Computed values

Crystal & Space group & System & Functional & Remark & Result & expt. \\
\hline
δ-LiAlO2 & - & - & SCAN+rVV10 & - & atomic volume 7.7 Å³ per atom & LiAlO2 (P41212): volume 10.43 Å³/atom (345 K, diffraction) \\
wolframite-type GaTaO4 & No. 13 & uniaxial strain ε = +1% along [100] & DFT-PBEsol & - & atomic volume 10.6 Å³ per atom & - \\
ScPdSn & No. 216 & - & DFT (LDA) & - & B0 114 GPa & - \\
TiPtZnIn & No. 216 & - & optB88-vdW & doubtful: the average over energy may be far from the value at the Fermi level itself, and can even change the other way & N(E) within ~0.2 eV of EF 0.594 states/eV per atom & - \\